{"compound": "AlBN2", "space_group": "P-4m2, #115", "system": "-4.5% uniaxial strain along [100]", "method": "SCAN+rVV10", "V/N [Å³/atom]": 7.7}
{"compound": "Nb3W5", "space_group": "I-4m2, #119", "method": "r2SCAN+SOC", "V/N [Å³/atom]": 16.5}
{"compound": "Sc3CoAl3Si2", "space_group": "P-62m, #189", "method": "HSE06", "V/N [Å³/atom]": 16.3}
{"compound": "SrNbNO2", "space_group": "P4mm", "method": "HSE06", "V/N [Å³/atom]": 14.0}
{"compound": "In2WO6", "space_group": "P-31m, #162", "method": "HSE06", "V/N [Å³/atom]": 11.7}
{"compound": "ordered BaGe1.5Si0.5", "space_group": "P-6m2, #187", "method": "HISS+SOC", "V/N [Å³/atom]": 27.1}
{"compound": "SrCaCd2", "space_group": "Fm-3m", "method": "HSE06", "V/N [Å³/atom]": 31.4}
{"compound": "wurtzite magnesium selenide", "space_group": "P63mc, #186", "method": "r2SCAN-L", "V/N [Å³/atom]": 25.9}
{"compound": "Mg2ZnI6", "space_group": "C2/m, #12", "method": "vdW-DF-C09", "V/N [Å³/atom]": 32.7}
{"compound": "2H-zinc monoselenide", "system": "-0.5% uniaxial strain along [11-20]", "experiment": "unstrained ZnSe (P63mc): volume = 22.39 Å³/atom (diffraction)", "method": "Stillinger-Weber (force field)", "V/N [Å³/atom]": 22.7}
{"compound": "CaZn3Al", "space_group": "I4mm, #107", "system": "at 2 GPa", "method": "r2SCAN+D3(BJ)+SOC", "V/N [Å³/atom]": 18.1}
{"compound": "NbRuSi", "space_group": "P-6m2, #187", "method": "PET-OMat-S (machine-learned potential)", "V/N [Å³/atom]": 15.0}
{"compound": "ZrZnAl2", "space_group": "P4/mmm, #123", "method": "PBEsol", "V/N [Å³/atom]": 16.5}
{"compound": "Ga5P3Sb2", "space_group": "R3m", "system": "+1% biaxial strain in the (11-20) plane", "method": "HSE06", "V/N [Å³/atom]": 24.0}
{"compound": "Ba2AgCuSb2", "space_group": "P-6m2, #187", "method": "PBEsol", "V/N [Å³/atom]": 29.3}
{"compound": "ZrAuCu4", "space_group": "F-43m, #216", "system": "+0.8% biaxial strain in the (111) plane", "method": "r2SCAN", "V/N [Å³/atom]": 13.9}
{"compound": "MgNi2O3", "space_group": "C2/m, #12", "method": "PET-OMat-S (machine-learned potential)", "V/N [Å³/atom]": 9.5}
{"compound": "Ba2AuSb", "space_group": "Fm-3m, #225", "method": "r2SCAN", "V/N [Å³/atom]": 35.3}
{"compound": "ZrNbS3Te", "space_group": "P3m1", "method": "vdW-DF2", "V/N [Å³/atom]": 25.8}
{"compound": "Ba2Zn3Si", "space_group": "P-6m2, #187", "method": "HSE06", "V/N [Å³/atom]": 28.5}
{"compound": "anatase titanium(IV) oxide", "space_group": "I41/amd, #141", "system": "-0.8% uniaxial strain along [001]", "experiment": "unstrained TiO2 (I41/amd): volume = 11.17 Å³/atom (diffraction)", "method": "GFN1-xTB (tight binding)", "V/N [Å³/atom]": 10.1}
{"compound": "Au5Ag", "space_group": "Cmmm, #65", "system": "-0.5% uniaxial strain along [010]", "method": "HSE06", "V/N [Å³/atom]": 17.5}
{"compound": "NbIrCo", "space_group": "P63/mmc", "method": "MS-PBEl", "V/N [Å³/atom]": 13.7}
{"compound": "ZnTe (zinc telluride)", "system": "+2.25% biaxial strain in the (111) plane", "experiment": "unstrained ZnTe (F-43m): volume = 28.08 Å³/atom (diffraction)", "method": "MS2", "V/N [Å³/atom]": 28.7}
{"compound": "Mg2Y", "space_group": "P6/mmm", "experiment": "Mg2Y (P63/mmc): volume = 25.47 Å³/atom (diffraction)", "method": "r2SCAN", "V/N [Å³/atom]": 26.4}
{"compound": "Ba2LaZrO6", "space_group": "C2/m, #12", "method": "r2SCAN", "V/N [Å³/atom]": 16.8}
{"compound": "Sc3InY2N6", "space_group": "P3m1, #156", "method": "r2SCAN+SOC", "V/N [Å³/atom]": 12.7}
{"compound": "Ag2SnSb", "space_group": "Fm-3m, #225", "method": "r2SCAN", "V/N [Å³/atom]": 22.5}
{"compound": "LiSnP", "space_group": "P63mc, #186", "method": "optPBE-vdW", "V/N [Å³/atom]": 22.0}
{"compound": "ordered Mg0.5Zn0.5O", "space_group": "P4/mmm, #123", "system": "+3% uniaxial strain along [110]", "method": "rigid-ion Morse (force field)", "V/N [Å³/atom]": 9.4}
{"compound": "Na3AuSe2", "space_group": "R-3c, #167", "method": "PBEsol", "V/N [Å³/atom]": 25.6}
{"compound": "Ni2WCu", "space_group": "P4/mmm, #123", "method": "rMS-RPBEl", "V/N [Å³/atom]": 12.1}